DFT results

- zinc-blende magnesium telluride, ε_biax = -0.8% in the (001) plane: HSE06 calculated Eg 3.3 eV [observed: unstrained MgTe (F-43m): band gap = 3.6 eV]
- Cu2Na (space group #227): PET-MAD-S 1.6 (machine-learned potential) bulk modulus B 66 GPa
- CdSnN2 (cadmium tin nitride) (space group #166): r²SCAN V/N 13 Å³/atom
- Hf2Se4BrCl3 (space group #1): PET-OMAD-S+D3(BJ) (machine-learned potential) bulk modulus B 32 GPa
- MgNbZnNi (space group F-43m): PBEsol C44 80.17 GPa, isotropically averaged Drude plasma energy 3.912 eV, orientationally averaged ρλ figure of merit 11.85 10⁻¹⁶ Ω m², isotropic Poisson ratio (VRH) 0.321, longitudinal sound speed in the polycrystalline material 5.519 km s⁻¹, polycrystalline shear wave velocity 2.833 km s⁻¹
- Ag2Ga2S3Te (space group P3m1): r2SCAN+D3(BJ) (remark: without LO-TO splitting) top zone-centre optical mode 260 cm^-1
- SrSi2-type barium silicide, ε_biax = +1% in the (111) plane: HSE06 calculated direct band gap 0.376 eV, strain energy Es 2.133 meV atom⁻¹, mean in-plane stress (negative in compression) 1.327 GPa [observed: BaSi2 (Pnma): smallest direct gap = 1.39 eV (film, 500 nm, 295 K, direct absorption edge from photocurrent spectrum)]
- Ba2GeO4 (dibarium germanate) (space group #62): HSE06 V/N 17 Å³/atom
- AuTi2C (space group #166): r²SCAN ΔHf -0.8 eV atom⁻¹
- CaScGe2 (space group Amm2): MS-B86bl electronic DOS in a window of about ±0.2 eV centered on the Fermi energy 0.559 states/eV per atom, Fermi velocity averaged over the Fermi surface 3.881 10⁵ m/s
- Pt2VS5Se (space group #156): HISS calculated Eg 0.0 eV
- CoMo2Ta3 (space group #123): EAM (force field) lowest optical-branch frequency at the BZ center (negative for an imaginary mode) 80.95 cm^-1